At the HSE06 level, Ba₃TaCuAs₄ (space group P2₁/m) shows a calculated least direct gap of 1.36 eV, a density of 5.72 g/cm³ and an energy above competing phases of 6 meV/atom. At the HSE06 level, ThCdSbN (space group P4/nmm) shows a calculated least direct gap of 1.25 eV and a density of 8.84 g/cm³. According to r²SCAN, CsNbMoN₄ (space group P31c) has a calculated least direct gap of 1.47 eV. At the HSE06 level, Tl₃VSe₄ (space group I-43m) shows a calculated least direct gap of 2.30 eV. According to HSE06, Li₃HSe (space group P6₃/mmc) has a calculated least direct gap of 4.71 eV. At the HSE06 level, K₂BaBr₄ (space group I-42d) shows a calculated least direct gap of 5.73 eV. At the r2SCAN+rVV10 level, KBa4Nb3S12 (space group P-1) shows a calculated least direct gap of 2.69 eV. At the HSE06 level, Zn₂(PO₄)(OH) (space group Pnnm) shows a calculated least direct gap of 5.43 eV. At the r2SCAN+rVV10 level, Y₂AsO₄(N₃) (space group C2) shows a calculated least direct gap of 4.29 eV. At the r²SCAN level, LaBiSb₂O₈ (space group C2) shows a calculated least direct gap of 3.71 eV. At the r²SCAN level, elpasolite Cs₂NaLuCl₆ shows a calculated least direct gap of 6.00 eV. According to HSE06+D3, BaCdBO₃ (space group R-3m) has a calculated least direct gap of 3.60 eV, a density of 4.87 g/cm³ and an energy above competing phases of 99 meV/atom. At the HSE06 level, BaMgScF₇ (space group Amm2) shows a calculated least direct gap of 8.31 eV. At the HSE06 level, orthorhombic CsH₂AsO₄ shows a calculated least direct gap of 6.14 eV. Measurements on CdIn2S4 (Fd-3m) find a smallest direct gap of 2.62 eV (spinel, 300 K, allowed transition, optical). According to HSE06, CdIn2S4 (space group Fd-3m) has a calculated least direct gap of 2.34 eV. When TeI (P-1) is measured, the band gap is 1.1 eV (300 K, thermal activation). At the optB86b-vdW level, TeI (space group Cm) shows a calculated least direct gap of 0.81 eV.